DFT results

Sc₄Pt₅In (space group P4/mmm, #123) was studied in r²SCAN, where its bulk modulus equals 148 GPa. Within r²SCAN, SrYIn4O8 (space group R3m) is found to have a bulk modulus of 127 GPa. La₄AsTe₂Se (space group P2/m, #10) was studied in r2SCAN+rVV10, where its bulk modulus equals 66 GPa. Within r2SCAN+rVV10, KPbAs (space group P63mc) is found to have a bulk modulus of 26 GPa. La3AgGa3 (space group C2/m) was studied in r²SCAN, where its bulk modulus equals 54 GPa. When Hf2SnC (P63/mmc) is measured, the bulk modulus is 169 GPa (MAX phase). Within r²SCAN, Hf₂SnC MAX phase (space group P6₃/mmc, #194) is found to have a bulk modulus of 147 GPa. As measured, Yb2Si2O7 (C2/m) has a bulk modulus of 141 GPa. Within r²SCAN, Yb2Si2O7 (space group C2/m) is found to have a bulk modulus of 156 GPa. Within r²SCAN, Hf₂CuBi₃ (space group P-4m2, #115) is found to have a bulk modulus of 88 GPa. Within r2SCAN+rVV10, Y₆RuI₁₀ (space group P-1, #2) is found to have a bulk modulus of 21 GPa. Within r²SCAN, Mg4Ag3Zn (space group R-3m) is found to have a bulk modulus of 67 GPa. Within r2SCAN+rVV10, C₃HAg₂N₃O₃ (space group C2/c, #15) is found to have a bulk modulus of 55 GPa. Y6RhIn2 (space group P-62m) was studied in r²SCAN, where its bulk modulus equals 58 GPa. Within r2SCAN+rVV10, Y₅Bi₄Se (space group I4/m, #87) is found to have a bulk modulus of 64 GPa. C₈H₉Cl₂NO₄ (space group P-1, #2) was studied in r2SCAN+rVV10, where its bulk modulus equals 15 GPa. Within r²SCAN, ordered Mg₀.₅Cd₀.₅Ag (space group Fm-3m, #225) is found to have a bulk modulus of 81 GPa. Within r²SCAN, Mn₂SiB₂ (space group Cmmm, #65) is found to have a bulk modulus of 176 GPa. Within r²SCAN, SrCaPtAg (space group Amm2, #38) is found to have a bulk modulus of 48 GPa. Fe₂Co₃Si (space group Cmmm, #65) was studied in r²SCAN, where its bulk modulus equals 209 GPa. Ba2Pd6CuSi (space group C2/m) was studied in r²SCAN, where its bulk modulus equals 82 GPa. MgCoGe₂O₆ (space group P-1, #2) was studied in r2SCAN+U, where its bulk modulus equals 133 GPa. Within r2SCAN+rVV10, Y₄AuAsTe₂ (space group P2/m, #10) is found to have a bulk modulus of 69 GPa. Ba₃TaN₃Cl₂ (space group P6₃cm, #185) was studied in r²SCAN, where its bulk modulus equals 58 GPa. Within r²SCAN, benavidesite (Pb₄MnSb₆S₁₄) is found to have a bulk modulus of 28 GPa. Within r2SCAN+rVV10, La2AlSb4 (space group P-4m2) is found to have a bulk modulus of 60 GPa. Within r²SCAN, Sc2AsO2 (space group I4/mmm) is found to have a bulk modulus of 98 GPa. Within r2SCAN+rVV10, LaGaBiSb (space group C222₁, #20) is found to have a bulk modulus of 61 GPa. Within r²SCAN, HfCo₃Al₂ (space group P-3m1, #164) is found to have a bulk modulus of 164 GPa. Within r2SCAN+rVV10, LaY5As6 (space group C2/m) is found to have a bulk modulus of 81 GPa. In2Se2S (space group C2/m) was studied in r2SCAN+rVV10, where its bulk modulus equals 24 GPa. Y₈IrAg₂ (space group C2/m, #12) was studied in r²SCAN, where its bulk modulus equals 58 GPa. C15 HfZn2 (space group Fd-3m) was studied in r²SCAN, where its bulk modulus equals 122 GPa. LaGaBi₂ (space group P6/mmm, #191) was studied in r2SCAN+rVV10, where its bulk modulus equals 59 GPa.